{"compound": "Si", "space_group": "Ia3̄, cubic", "method": "Tersoff (force field)", "cell volume per atom [A^3/atom]": 18.3, "experimental value": "volume 18.26 Å³/atom (diffraction)"}
{"compound": "LiTi₃Se₆", "space_group": "P3̄m1, trigonal", "system": "neutral nitrogen in an interstitial position (Nᵢ), 30-atom host supercell, chemical potentials taken from the elemental phases", "method": "r2SCAN+rVV10", "remark": "doubtful: it includes the strain energy of another functional's geometry", "energy of formation [eV]": 0.82}
{"compound": "Sn₃PtS₇Se", "space_group": "R3m, rhombohedral", "system": "neutral platinum-on-tin antisite (Pt_Sn), 24-atom host supercell, chemical potentials taken from the elemental phases", "method": "r2SCAN+rVV10", "remark": "doubtful: it includes the strain energy of another functional's geometry", "energy of formation [eV]": 0.15}
{"compound": "Au₆Ag", "space_group": "C2/m, monoclinic", "method": "EAM (force field)", "cell volume per atom [A^3/atom]": 16.9}
{"compound": "wurtzite MgTe", "system": "(112̄0) surface, thickness t = 13.8 Å", "method": "r2SCAN", "ionization potential [eV]": 6.16}
{"compound": "ordered In₀.₅Ga₀.₅P₀.₅Sb₀.₅", "space_group": "Cm, monoclinic", "method": "PBEsol", "calculated density [g/cm^3]": 5.216, "mean nearest-neighbour (NN) spacing [Å]": 2.504, "unit cell dimension a [Å]": 21.93, "cell length b [Å]": 4.201, "unit-cell edge length c [Å]": 6.992, "angle between the a and c axes of the conventional cell [°]": 90.00}
{"compound": "MgEu", "space_group": "Pm-3m", "system": "(110) surface, 11.3 Å film", "method": "PBE", "highest spin magnetic moment among all atomic sites [μB]": 6.684}
{"compound": "Ti3Ni3BSi2", "space_group": "P-62m", "method": "MACE-MPA-0 (machine-learned potential)", "formation energy [eV atom⁻¹]": -0.46}